First-principles data

When Au8(AsO4)7(PO4) [C2] is calculated with DFT-HSE06, the calculated bandgap energy is 3.67 eV.

We ran r2SCAN+rVV10 on Ba3Pd2Bi7 [Cmmm] and found that its volume per atom is 31.6 Å3/atom.

When Ge5Se6 [C2/m] is calculated with r2SCAN+rVV10, the ΔEf is -0.17 eV per atom.

When NiGa2Se4 [P-3m1] is calculated with DFT-r2SCAN, the volume per atom is 23.3 Å3/atom.

We ran DFT-r2SCAN on the V_O⁰ defect in BaCa2RuO5 [Immm] and found that its net magnetic moment of the vacancy supercell relative to the pristine supercell is 0.20 Bohr magnetons.

When Pd2Ge (Fe2P type, P-62m) is measured, the density is 10.69 g/cm³ (X-ray density). When hexagonal Pd2Ge [P-62m] (no spin) is calculated with DFT-r2SCAN, the volumetric mass density is 10.50 g cm⁻³, the cohesive energy is 4.55 eV per atom and the DOS at EF is 0.21 per eV per atom.

We ran the study of adsorption in BEEF-vdW (on RPBE's structures) on Sc2Cu5Ga3(001) surface [Cmc21] and found that its BEEF-vdW uncertainty in the adsorption energy of OH is 0.31 eV, its standard deviation of the chlorine adsorption energy over the BEEF-vdW ensemble is 0.16 eV and its standard deviation of E_ads(Cl) − E_ads(OH) over the BEEF-vdW ensemble is 0.27 eV.

When scheelite-type CaMoO4 is calculated with a hybrid's calculation of manganese's light (HSE06 ΔSCF on r2SCAN+U's structure, scaled to measurement), the Mn²⁺ emission energy is 2.263 eV.

When HeY2O3 [Ia-3] (no spin) is calculated with DFT-r2SCAN, the volume per atom is 12.8 Å3/atom.

When Sr2GeO4 [I4/mmm] is calculated with DFT-HSE06, the calculated bandgap energy is 4.59 eV.

We ran DFT-r2SCAN on LuCu4Al8 [I4/mmm] and found that its volume per atom is 14.8 Å3/atom.

When Sr2WO5 [Pnma] is calculated with an estimate of the branch point (r2SCAN+rVV10) (remark: by a rule for s and p bands), the branch-point energy relative to the valence band maximum is 1.99 eV.

When LaPt5Si3 [Cmcm] is calculated with DFT-r2SCAN, the calculated bandgap energy is 0.00 eV.

We ran DFT-r2SCAN on the (110) surface of Mg2HgCdSe4 [I-42m] and found that its surface energy is 0.40 J m-2.

We ran DFT-r2SCAN on SrPtIn4(112) surface [Cmcm] and found that its electron work function is 3.77 eV.

We ran DFT-r2SCAN on FeSbTe [P21/c] (no spin) and found that its volume per atom is 20.5 Å3/atom.

When a neutral Ta vacancy in YTa3O9 [P21/m] is calculated with DFT-r2SCAN, the net magnetic moment of the vacancy supercell relative to the pristine supercell is 1 Bohr magnetons.

We ran r2SCAN+rVV10 on Rb4TlSbCl12 [P4/mmm] and found that its magnetization M is 0.00 μ_B/atom.

We ran DFT-HSE06 on SiNF [Pmn21] and found that its calculated bandgap energy is 6.86 eV.

We ran r2SCAN+rVV10 on the (112) surface of Ag2SiTe2Se [Imm2] and found that its surface energy is 0.30 J m-2.

We ran DFT-r2SCAN on AlTaO4 [C2/m] and found that its crystal elongation from the Wulff construction is 1.04, its Wulff shape flatness is 1.09, its Wulff area fraction of the main facet family is 33 %, its Wulff-averaged surface energy is 1.01 J m-2, its formation energy of a 5 nm nanoparticle is -3.097 eV per atom and its sphericity (Wulff construction) is 0.853.

Experimentally, Li2PtO3 (C2/m) has a band gap of 2.3 eV (UV-visible reflectance). We ran DFT-r2SCAN on Li2PtO3 [Fddd] (no spin) and found that its calculated bandgap energy is 2.47 eV.

When the (0001) surface of Ti6N [P-31m] is calculated with DFT-r2SCAN, the electron work function is 4.57 eV.

When Rb4ZrTe4 [P42/nmc] (gap: HSE06, wavelength: 589, thickness: 500) is calculated with DFT-r2SCAN, the calculated Kane energy parameter of the lowest vertical band-to-band transition is 0.00 eV.

We ran DFT-r2SCAN on Fe8Co2Ga(401) surface [C2/m] and found that its surface energy is 2.42 J m-2.

When Li2CaHfF8(100) surface [I-4] is calculated with DFT-r2SCAN, the surface energy is 0.64 J m-2.

When the (11-20) surface of In2Bi [P63/mmc] is calculated with r2SCAN+rVV10, the electron work function is 4.00 eV.

When CaPd7 [Fm-3m] is calculated with DFT-r2SCAN, the G is 41 GPa and the modulus of elasticity in tension is 112 GPa.

When ordered Sc0.25Al0.75N [Pm] is calculated with r2SCAN+rVV10, the K0 is 190 GPa.

We ran r2SCAN+rVV10 on Li4CuAgGe2(101) surface [I-42d] and found that its electron work function is 3.60 eV.

When the (21-31) surface of Mo3Se4 [R-3] is calculated with RPBE, the surface energy is 0.21 J m-2.

When BiCd2O2(AsO4) [Cmc21] is calculated with DFT-r2SCAN, the optical dielectric constant calculated with r2SCAN is 4.16.